Task: estimate the r2SCAN+D3(BJ) result for monoclinic C2H12Ga2N2 in P2_1/c, #14 ([001], [010] shear strain component = +0.75%) (remark: doubtful).
Answer: orientationally averaged effective hole mass (harmonic average) 3.606 mₑ

Task: estimate the SCAN+rVV10 result for tetragonal bismuth oxytelluride (Bi2O2Te) in I4/mmm, #139.
Answer: cell volume per atom 20.1 Å^3/atom

Task: estimate the HSE06 hybrid DFT result for tetragonal CsNa2VO4 in I-42m, #121 (remark: doubtful).
Answer: orientationally averaged effective hole mass (harmonic average) 2.150 mₑ

Task: estimate the rVV10 result for monoclinic C22H18N4O6S2 in P2_1/c, #14 ([100] axis strained uniaxially by +1.5%).
Answer: orientationally averaged effective hole mass (harmonic average) 3.805 mₑ, ΔE vs. the undeformed cell 0.227 meV per atom and uniaxial stress (+ tensile, − compressive) 0.462 GPa

Q: What does HSE06 hybrid DFT give for CsCl-type uranium antimonide?
A: The cell volume per atom is 26.5 Å^3/atom.
In experiments on USb (Fm-3m), the volume is 29.85 Å³/atom (diffraction).

Q: What does r2SCAN+SOC give for hexagonal MgZrPd2 in P6_3/mmc, #194?
A: The mean density of states in a window of roughly ±0.2 eV centred on E_F is 0.607 states/eV per atom.

Q: What does MACE-MPA-0 (machine-learned potential) give for D022 VPt3 in I4/mmm, #139 ((100) biaxial strain, ε = +1.5%)?
A: The ΔE vs. the undeformed cell is 6.341 meV per atom and the average in-plane stress (σ_xx + σ_yy)/2 (tensile > 0) is 4.341 GPa.

Q: What does r2SCAN meta-GGA give for orthorhombic Mn3Co4Ge in Cmcm, #63?
A: The largest local magnetic moment (spin contribution) is 3.192 μB and the E − E(I4/mmm ordering) is 1.912 meV per atom.

Task: estimate the GLLB-SC result for monoclinic C2H3AgClN in P2_1/m, #11.
Answer: calculated band gap 5.66 eV

Q: What does M06-SX give for 1T-PtSe2 in P-3m1?
A: The mean density of states in a window of roughly ±0.2 eV centred on E_F is 0.034 states/eV per atom.

Q: What does r2SCAN meta-GGA give for monoclinic NiTaNb2W4 in C2/m, #12?
A: The min. Ta–1NN distance is 2.749 angstrom and the distance from tantalum to the furthest atom in its first coordination sphere is 2.756 angstrom.

Q: What does GGA-PBEsol give for La2Zr2O7 in Fd-3m (+2.4% biaxial strain in the (111) plane)?
A: The ΔE vs. the undeformed cell is 15.17 meV per atom and the average in-plane stress (σ_xx + σ_yy)/2 (tensile > 0) is 6.924 GPa.

Task: estimate the GGA-PBEsol result for a 2D sheet of Sn2SSe.
Answer: electron affinity χ 3.38 eV

Task: estimate the r2SCAN+D4 result for C24H20O4 in P21/c.
Answer: cell volume per atom 9.1 Å^3/atom
In experiments on it, the volume is 9.59 Å³/atom (270 K, diffraction).

Task: estimate the r2SCAN meta-GGA result for Pt7Ni4 in P-1 (-2% biaxial strain in the (010) plane).
Answer: magnetic moment per atom 0.53 μ_B/atom

Q: What does r2SCAN meta-GGA give for trigonal SiSn in P-3m1, #164?
A: The cell volume per atom is 27.1 Å^3/atom.